DFT results

formula  space group  system  method  remark  result  expt.
CoNiSi6Ti(1 0 0) slab  No. 107  7.2 Å thick  r2SCAN meta-GGA  -  DOS within ~0.2 eV of EF 0.348 states/eV per atom  -
Ag2Au3  -  (001) film, slab thickness ca. 7 Å, Miller indices {110} in the underlying cubic lattice, Cd substitution at the outermost Ag positions  DFT (PBEsol)  -  DOS within ~0.2 eV of EF 0.426 states/eV per atom  -
CoFe  Cmmm  -  DFT (PBE)  -  DOS within ~0.2 eV of EF 0.811 states/eV per atom; mean Fermi velocity ⟨vF⟩ 3.825 10⁵ m/s; spin polarization P close to the Fermi level -63.37 %; largest single-site spin moment (m_max) 2.588 Bohr magnetons  CoFe (Pm-3m): ordered moment = 2.9 μB (for Fe)
TiNbSi4  F222  (110) surface, 6.3 Å film  DFT-LDA  -  DOS within ~0.2 eV of EF 0.652 states/eV per atom  -
ordered Hf0.5Ti0.5N(0 1 0) slab  No. 59  6.6 Å thick  rev-vdW-DF2  -  DOS within ~0.2 eV of EF 0.371 states/eV per atom  -
ZrSeTe  P-3m1  sheet, 3 layers  DFT-LDA  -  DOS within ~0.2 eV of EF 0.238 states/eV per atom  -
LiSc  P4/mmm  (110) surface, 12.5 Å film  r2SCAN+rVV10  -  DOS within ~0.2 eV of EF 1.216 states/eV per atom  -
β-Co  -  -  revPBE  -  DOS within ~0.2 eV of EF 1.113 states/eV per atom; mean Fermi velocity ⟨vF⟩ 3.878 10⁵ m/s; spin polarization P close to the Fermi level -73.52 %; largest single-site spin moment (m_max) 1.726 Bohr magnetons  Co (cubic close-packed (fcc), nanocrystalline, Fm-3m): ordered moment = 1.8 μB (film, 21.6 nm, for Co, 300 K, SQUID magnetometry)
CrSn2  No. 180  -  DFT (PBEsol)  -  DOS within ~0.2 eV of EF 0.703 states/eV per atom; spin polarization P close to the Fermi level 14.12 %; largest single-site spin moment (m_max) 2.495 Bohr magnetons  -
MoCu2Al  P4/mmm  (110) surface, 3.9 Å film  DFT (PBE)  -  DOS within ~0.2 eV of EF 0.617 states/eV per atom  -
C5Hf2Ta3(0 1 0) slab  No. 71  6.8 Å thick  WC  -  DOS within ~0.2 eV of EF 0.201 states/eV per atom  -
Mo2N3W  No. 187  -  DFT (PBEsol)  -  DOS within ~0.2 eV of EF 0.532 states/eV per atom  -
Bi2SnZn(11-20) slab  No. 160  9.2 Å thick  DFT (PBEsol)  doubtful  DOS within ~0.2 eV of EF 0.174 states/eV per atom  -
MnRuP2  Pmc21  (010) surface, 12.2 Å film  DFT (PBE)  -  DOS within ~0.2 eV of EF 0.611 states/eV per atom; spin polarization P close to the Fermi level -21.34 %; largest single-site spin moment (m_max) 1.131 Bohr magnetons  -
MoW2  -  (001) film, roughly 14 angstroms thick  r2SCAN meta-GGA  -  DOS within ~0.2 eV of EF 0.735 states/eV per atom  -
CN2Nb2W(0 1 0) slab  No. 38  7.3 Å thick  DFT (PBEsol)  -  DOS within ~0.2 eV of EF 0.486 states/eV per atom  -